formula & space group & case & lab value & functional & remark & result \\
\hline
Mg4SeTe3 & P-4m2 & Cl substituting for Se, 1 in 4 & - & PBEsol+D3(BJ) & doubtful & net spin moment of the cell 0.095 μB; largest spin moment on one atom 0.012 μB \\
orthorhombic CuSbS2(100) slab & Pnma & t_film = 15.0 Å & CuSbS2 (Pnma): ionisation energy 4.98 eV (surface cleaned in vacuo, no thermal treatment, Sb- and S-rich surface, XPS) & PBE+D3(BJ) & - & ionization potential 5.02 eV \\
orthorhombic Mg14SiGeN12 & I222 & - & - & GGA-PBE & - & hole mass (harmonic mean over directions) 1.216 m_e; energy of mixing from Mg7SiN6 and Mg7GeN6 in the Ibam structure 1.919 meV/atom \\
IrSi & - & (100) film, about 8 Å thick, with C for the outermost Si & - & r²SCAN & - & calculated band gap 0.00 eV \\
monoclinic Bi2ScLiO7 & C2 & nitrogen substitutional on oxygen (N_O) (site 3 of 4), x_N = 14.3% & - & GGA-PBE & doubtful & lattice constant a 7.141 Å; lattice constant b 8.372 Å; change in volume per atom 3.924 % \\
galena (PbS) & Fm-3m & (110) surface, 8.5 Å film & - & PW91 & doubtful: it includes the strain energy of another functional's geometry & surface energy 0.27 J/m² \\
PtS2 & P-3m1 & sheet, 1 layer & - & GGA-PBE & doubtful: it includes the strain energy of another functional's geometry & energy of formation -0.37 eV per atom \\
orthorhombic VTiSi4(110) slab & F222 & t_film = 4.1 Å & - & GGA-PBE & - & mean distance to the nearest neighbour 2.496 Å; distance between the film's outermost nuclei 2.349 Å; shortest distance between two atoms 2.444 Å \\
monoclinic Pb4SO3 & Pm & - & - & rVV10 & - & volume 23.0 Å³ per atom \\
Cs2PtC2 & P-3m1 & (11-20) surface, 5.6 Å film & - & SevenNet-l3i5 (machine-learned potential) & - & surface energy 0.02 J/m² \\
monoclinic Bi2Sb2S3Te3 & Cm & two-dimensional structure, 1L & - & PBE0@PBE & doubtful & electron affinity 4.53 eV \\
trigonal HfSTe & P3m1 & - & - & r²SCAN & - & density of states within about 0.2 eV of the Fermi level 0.148 states/eV per atom \\
orthorhombic PbSiO4(100) slab & Pmn21 & t_film = 4.5 Å & - & LDA & - & work function 7.49 eV \\
orthorhombic ZnMg3O4 & Pmmm & - & - & PBEsol+D3(BJ) & doubtful: it includes the strain energy of another functional's geometry & energy of formation -2.52 eV per atom \\
monoclinic SiGe & Pm & neutral vacancy on the silicon sublattice (V_Si) (site 1 of 4), Ge-rich environment, 32 atoms per supercell & - & PET-MAD-S 1.6 (machine-learned potential) & - & defect formation energy 3.55 eV \\
Ge7C & P-43m & N substituting for C, 1 in 4 & - & MACE-MPA-0 (machine-learned potential) & - & substitution energy -0.55 eV \\
alpha-Si3N4 & - & gallium substitutional on silicon (Ga_Si) (site 1 of 2), substitution level 1/12 & - & LDA & doubtful: it includes the strain energy of another functional's geometry & substitution energy 3.93 eV \\
hexagonal VSSe & P63mc & chlorine substitutional on sulfur (Cl_S), substitution level 1/8 & - & MACE-MPA-0 (machine-learned potential) & doubtful: it includes the strain energy of another functional's geometry & substitution energy -0.98 eV \\
HfVO4 & Cmmm & (010) surface, 6.6 Å film & - & r²SCAN & - & largest spin moment on one atom 0.860 μB \\
monoclinic AlGaO3(001) slab & C2/m & t_film = 11.1 Å & - & MACE-MPA-0 (machine-learned potential) & - & surface energy 1.05 J/m² \\
tetragonal Si3CGe2 & I-4m2 & aluminum substitutional on silicon (Al_Si) (next to 4 Ge), x_Al = 16.7% & - & PBE+D2 & doubtful & density of states within about 0.4 eV of the Fermi level 0.210 states/eV per atom \\
orthorhombic tridymite (SiO2) & C2221 & (110) surface, 13.2 Å film & bulk SiO2 (P42/mnm): optical gap 8.75 eV (single crystal, 290 K, optical absorption threshold) & HSE & - & calculated smallest direct gap 3.175 eV \\
monoclinic Sb6Se2Te7 & C2/m & neutral vacancy on the antimony sublattice (V_Sb) (site 2 of 2), vs. pure elements, 30 atoms/cell & - & LDA & - & defect formation energy 1.64 eV \\
orthorhombic Cu2SrO3 & Cmmm & neutral vacancy on the strontium sublattice (V_Sr), 36-atom simulation cell & - & r²SCAN & - & density of states within about 0.4 eV of the Fermi level 0.279 states/eV per atom \\
GaAlAs2 & C2 & (100) surface, 8.1 Å film & - & LDA & - & electron affinity 4.14 eV \\
tetragonal In2PAs(110) slab & I-42d & t_film = 17.2 Å & - & GGA-PBEsol & - & electron affinity 4.42 eV \\
orthorhombic Ni2RuSi6(110) slab & Immm & t_film = 9.5 Å & - & GGA-PBE & - & density of states within about 0.2 eV of the Fermi level 0.365 states/eV per atom \\
monoclinic MoHfW2S4Se4 & Pm & - & - & PBE+D3(BJ) & - & energy of mixing from WMoS2Se2 and WHfS2Se2 in the Pm structure -2.684 meV/atom \\
trigonal AlGa2P3(11-20) slab & P3m1 & t_film = 5.8 Å & - & HSE06@PBE & - & calculated smallest direct gap 1.314 eV \\
monoclinic Pt4GeSi(100) slab & C2/m & t_film = 13.3 Å & - & GGA-PBEsol & - & surface energy 1.36 J/m² \\
Be4Zn6Se3STe6 & Pm & - & - & GGA-PBE & - & energy of formation -0.49 eV per atom \\
NiPtGeSi & Pmn21 & - & - & GGA-PBEsol & - & calculated band gap 0.00 eV \\